{"formula": "TaCrSi", "sg": "Pnma", "xc": "r2SCAN", "theoretical bandgap energy [eV]": 0.0}
{"formula": "hexagonal Al4SiC4", "xc": "r2SCAN", "formation energy per atom [eV atom⁻¹]": -0.1}
{"formula": "LaRh3B2", "sg": "P6/mmm", "xc": "PBE", "mean atomic volume [Å^3/atom]": 14, "observed": "volume 13.63 Å³/atom (diffraction)"}
{"formula": "Ba3GeO5", "sg": "P4/ncc", "case": "start: r²SCAN", "xc": "G₀W₀@r2SCAN", "min. Eg^dir (G0W0, r2SCAN start) [eV]": 5.33, "r2SCAN-based G0W0 direct–fundamental gap difference [eV]": 0.01}
{"formula": "RbZr4N5", "sg": "P63mc", "xc": "r2SCAN+rVV10", "mean atomic volume [Å^3/atom]": 14}
{"formula": "HgZnPo2O6", "sg": "R3", "xc": "HSE06", "theoretical smallest valence-to-conduction band separation at the same k-point [eV]": 3.47}
{"formula": "Nb2Ru2Sb2H", "sg": "Cm", "case": "no spin", "xc": "r2SCAN", "formation energy per atom [eV atom⁻¹]": -0.3}
{"formula": "CaYSi4N7", "sg": "P63", "xc": "PBEsol, at the ground state's structure", "estimated energy separation from the Ce³⁺ 5d state to the conduction band minimum [eV]": 0.35}
{"formula": "cubic perovskite PbZrO3", "xc": "HSE06", "theoretical bandgap energy [eV]": 3.5}
{"formula": "Pt3Zn", "sg": "P2/m", "xc": "r2SCAN", "formation energy per atom [eV atom⁻¹]": -0.3}
{"formula": "BeInF3", "sg": "Pbcm", "case": "(120) surface", "xc": "r2SCAN+rVV10", "remark": "perhaps lowered by a distortion", "E_surf [J/m²]": 0.2}
{"formula": "NV⁻ in diamond with cap Si+Si and back Ge at (−0.8, −0.8, 0)% strain", "xc": "Our DFT code (PBE, 216 sites)", "ZFS parameter D [MHz]": 1722}
{"formula": "cryolite-type Na3ScCl6", "xc": "HSE06", "formation energy per atom [eV atom⁻¹]": -2.1}
{"formula": "Tm2Ni4InAl", "sg": "Pmm2", "xc": "PBEsol", "mean atomic volume [Å^3/atom]": 16}
{"formula": "KTeF5", "sg": "Pnma", "xc": "r2SCAN", "net magnetization [μB per atom]": 0.0}
{"formula": "TlGaF6", "sg": "P312", "xc": "optB86b-vdW", "mean atomic volume [Å^3/atom]": 13}
{"formula": "threefold vacancy beside Al in polar HfO2 at Δμ(O) = −3.9 eV", "xc": "HSE06", "relaxation energy of the first added electron [eV]": 1.18, "U parameter of the defect centre [eV]": 0.237, "binding energy [eV]": 1.33}
{"formula": "ErOsSi", "sg": "Pnma", "xc": "r2SCAN", "remark": "4f moments left out", "net magnetization [μB per atom]": 0.0}
{"formula": "Ni4Sb", "sg": "I4/m", "case": "(121) surface", "xc": "learned potential, on a structure that it relaxed and DFT didn't", "C adsorption energy from a machine-learned potential (structure relaxed with the same potential) [eV]": 2.16, "O adsorption energy from a machine-learned potential (structure relaxed with the same potential) [eV]": 0.25, "difference in adsorption energies Ead(C) − Ead(O) predicted by an ML potential on its own relaxed structures [eV]": 1.91}
{"formula": "ScPb", "sg": "Fm-3m", "xc": "r2SCAN+rVV10", "crystal density [g/cc]": 7.95, "energy above the convex hull of competing phases [meV/atom]": 216, "cohesive energy [eV atom⁻¹]": 3.98, "density of states at the Fermi level [per eV per atom]": 0.88}
{"formula": "CuGaSe2:Zn (N_Zn = 10^18.5 cm⁻³, T_growth = 600 °C, anion share = 0.7, Cu share = 0.6)", "xc": "Our DFT code (r2SCAN)", "log10 of the solubility limit in cm⁻³": 20.96}
{"formula": "Hf3In6Sn3B4", "sg": "P-3m1", "xc": "r2SCAN", "formation energy per atom [eV atom⁻¹]": -0.4}
{"formula": "ZrGeSi", "sg": "Cmcm", "case": "NSP calculation", "xc": "r2SCAN", "mean atomic volume [Å^3/atom]": 18}
{"formula": "BiMn2O6", "sg": "C2/m", "xc": "r2SCAN+U", "formation energy per atom [eV atom⁻¹]": -1.6}
{"formula": "SiC: 4H-SiC with 2 Cl and 1 H added, in charge state +2, structure 5b0e5e", "xc": "Our DFT code (PBEsol)", "relative energy (starting structure = 0) [eV]": -0.81}
{"formula": "ReGa2Ge", "sg": "P42/mnm", "xc": "r2SCAN", "net magnetization [μB per atom]": 0.0}
{"formula": "RbNaO", "sg": "P4/nmm", "xc": "r2SCAN+rVV10", "mean atomic volume [Å^3/atom]": 17}
{"formula": "B-segregated Σ5(100) twist GB in Ni", "xc": "Our DFT code (PBE)", "GB segregation energy [eV per solute]": -1.73, "Rice–Wang embrittling potency [eV per solute]": -0.934, "segregation energy of the most weakly bound segregant [eV]": -1.73}
{"formula": "RbGeBr3", "sg": "R3m", "xc": "r2SCAN+rVV10", "net magnetization [μB per atom]": 0.0}
{"formula": "Zr2Rh2In", "sg": "P4/mbm", "xc": "r2SCAN", "formation energy per atom [eV atom⁻¹]": -0.8}
{"formula": "LaHfTa5Mo3", "sg": "P4/nmm", "xc": "r2SCAN", "crystal density [g/cc]": 13.00, "cohesive energy [eV atom⁻¹]": 6.79, "density of states at the Fermi level [per eV per atom]": 0.935}
{"formula": "In2AsP strained by +1%", "xc": "VASP (mBJ)", "log10 of the direct hole Auger coefficient Cp [cm⁶/s]": -28.82, "energy of the lowest X or L valley above the Γ valley [eV]": 0.865}